Simulation summary

Within HSE06+D3, HfZr2S5Te [P1] (biaxial ε∥ = +1%, (001) plane) is found to have an average volume per atom of 25.3 A^3/atom.
IrFe8 [I4/mmm] was studied in r²SCAN (remark: doubtful: it relaxed to a cell whose proportions differ from the given one's by over 8%), where its average volume per atom equals 12.5 A^3/atom.
Within GGA-PBEsol, In2PbFeCl6 [R-3] (-1.6% uniaxial strain along [11-20]) (remark: doubtful) is found to have a density of states within about 0.2 eV of the Fermi energy of 0.757 states/eV per atom.
Within GGA-PBEsol, YPd4Cu2Si [R-3m] is found to have a density of states within about 0.2 eV of the Fermi energy of 0.468 states/eV per atom.
CH4N2Te [P21212] was studied in r2SCAN+D3(BJ), where its average volume per atom equals 13.7 A^3/atom.
Within OFR2, Ga2B2N3As [P3m1] is found to have a theoretical band gap of 0.00 eV.
Within r²SCAN, Ga5AlP2Sb4 [C2] is found to have a lattice parameter a of 17.64 Å, a b lattice parameter of 5.922 Å, a lattice parameter c of 5.907 Å, a calculated density of 4.976 g/cm3, an avg. NN distance rNN of 2.476 Å and an angle between the a and c axes of the conventional cell of 90.03 deg.
Within GGA-PBEsol, alpha-yttrium dicarbide (uniaxially strained by +1% along [110]) is found to have an average volume per atom of 13.5 A^3/atom. As measured, unstrained YC2 (I4/mmm) has a volume of 13.95 Å³/atom (diffraction).